| Formula | Space group | System | Theory | Result | expt. |
|---|---|---|---|---|---|
| GeO2 | I4_1/amd, tetragonal | - | r²SCAN | unit-cell edge length a 3.709 Å; c 9.062 Å; mass density 5.576 g/cm^3; nearest-neighbor distance averaged over all atoms 1.876 Å | GeO2 (tetragonal, P42/mnm): density = 6.239 g/cm³ (298 K) |
| BeHgS2 | Cm, monoclinic | - | r²SCAN | unit-cell edge length a 12.43 Å; lattice constant b 3.705 Å; c 6.780 Å; mass density 5.881 g/cm^3; nearest-neighbor distance averaged over all atoms 2.216 Å; conventional-cell β 98.12 ° | - |
| MgRhZr2 | P4mm, tetragonal | - | r²SCAN | unit-cell edge length a 3.252 Å; c 7.439 Å; mass density 6.535 g/cm^3; nearest-neighbor distance averaged over all atoms 2.851 Å; minimum first-shell distance around Zr 2.748 Å; maximum distance from Zr to its first-shell neighbors 3.830 Å | - |
| Cd4MgSSe4 | Imm2, orthorhombic | - | r²SCAN | unit-cell edge length a 4.279 Å; lattice constant b 4.288 Å; c 30.03 Å; mass density 4.954 g/cm^3; nearest-neighbor distance averaged over all atoms 2.599 Å | - |
| As4In2MgSn | I-42m, tetragonal | at 1 gigapascals | HSE | unit-cell edge length a 6.066 Å; c 12.00 Å; mass density 5.058 g/cm^3; nearest-neighbor distance averaged over all atoms 2.609 Å; minimum first-shell distance around Sn 2.604 Å; maximum distance from Sn to its first-shell neighbors 2.604 Å | - |
| L12 Pd3Sn | - | - | r²SCAN | unit-cell edge length a 4.007 Å; mass density 11.30 g/cm^3; nearest-neighbor distance averaged over all atoms 2.834 Å; avg. distance from Pd to its 12 NNs 2.834 Å | a = 3.974 Å (polycrystal, powder XRD) |
| Ba2LaO6Ta | C2/m, monoclinic | at 10 gigapascals | HSE | unit-cell edge length a 10.27 Å; lattice constant b 5.929 Å; c 6.057 Å; mass density 7.614 g/cm^3; nearest-neighbor distance averaged over all atoms 2.133 Å; minimum first-shell distance around La 2.330 Å | - |
| InS4Sb | P2/m, monoclinic | under uniaxial strain of -1.5% in the [010] direction | HSE06+D3 | unit-cell edge length a 6.055 Å; lattice constant b 3.593 Å; c 6.389 Å; mass density 4.359 g/cm^3; nearest-neighbor distance averaged over all atoms 2.513 Å; minimum first-shell distance around In 2.585 Å | - |
| Br4KPdRb | Pmmm, orthorhombic | at 1.5 gigapascals | HSE | unit-cell edge length a 4.307 Å; lattice constant b 7.266 Å; c 7.452 Å; mass density 3.921 g/cm^3; nearest-neighbor distance averaged over all atoms 2.710 Å; minimum first-shell distance around K 3.341 Å | - |
| In2NiPd | Fm-3m, cubic | - | r²SCAN | unit-cell edge length a 6.398 Å; mass density 10.01 g/cm^3; nearest-neighbor distance averaged over all atoms 2.771 Å | - |
| NbPd2 | Immm | - | r²SCAN | unit-cell edge length a 2.827 Å; lattice constant b 3.929 Å; c 8.415 Å; mass density 10.87 g/cm^3; nearest-neighbor distance averaged over all atoms 2.796 Å; minimum first-shell distance around Pd 2.796 Å | - |
| AlO4Ta | Cmmm, orthorhombic | - | r²SCAN | unit-cell edge length a 6.380 Å; lattice constant b 6.497 Å; c 2.987 Å; mass density 7.294 g/cm^3; nearest-neighbor distance averaged over all atoms 1.940 Å; avg. distance from Ta to its 6 NNs 1.979 Å | AlO4Ta (alumotantite, Pbcn): density = 7.47 g/cm³ |